First-principles data

r2SCAN+rVV10 predicts that Y₂BrCl₅ (Amm2, orthorhombic) has a volume of 31.1 Å^3/atom.

DFT-r2SCAN gives lithium gold chloride (Li₂AuCl₃) (R3̄m, rhombohedral) a volume of 19.8 Å^3/atom.

r2SCAN+D3 gives Mg(OH)₂·H₂O (P1, triclinic) a volume of 7.5 Å^3/atom.

Measurements on BaMg2Ge2 (I4/mmm) find a volume of 24.71 Å³/atom (diffraction). DFT-PBE predicts that barium magnesium germanide (BaMg₂Ge₂) (I4/mmm, tetragonal) has a volume of 25.2 Å^3/atom.

r2SCAN+rVV10 gives IrSbAs (P2₁/c, monoclinic) a volume of 19.7 Å^3/atom.

r2SCAN+rVV10 predicts that inverse spinel cupric ferrite (Imma, orthorhombic) has a volume of 10.4 Å^3/atom.

DFT-r2SCAN gives TaV2Si (P42/mmc) a volume of 14.2 Å^3/atom.

When LuAu (Pm-3m) is measured, the volume is 21.35 Å³/atom (diffraction). DFT-r2SCAN predicts that LuAu (Cmcm) has a volume of 22.2 Å^3/atom.

DFT-r2SCAN predicts that cesium lithium lutetium iodide (Cs₂LiLuI₆) (Fm3̄m, cubic) has a volume of 42.5 Å^3/atom.

In experiments on Rb2LiGaF6 (R-3m), the volume is 14.17 Å³/atom (diffraction). DFT-r2SCAN predicts that Rb2LiGaF6 (Fm-3m) has a volume of 13.6 Å^3/atom.

DFT-PBEsol gives strontium copper hydride (Sr₃Cu₂H₉) (P3̄m1, trigonal) a volume of 10.7 Å^3/atom.

DFT-r2SCAN predicts that Ga₃Se₂S (P3m1, trigonal) has a volume of 24.6 Å^3/atom.

DFT-r2SCAN predicts that indium gallium aluminum antimonide (InGa₂AlSb₄) (I4̄, tetragonal) has a volume of 30.5 Å^3/atom.

r2SCAN+U gives Rb2MgCrF6 (I4/mmm) a volume of 14.4 Å^3/atom.

DFT-r2SCAN gives cobalt beryllium boride (CoBeB) (Cmcm, orthorhombic) a volume of 7.7 Å^3/atom.

r2SCANh predicts that HfZr2O6 (C2/m) has a volume of 11.6 Å^3/atom.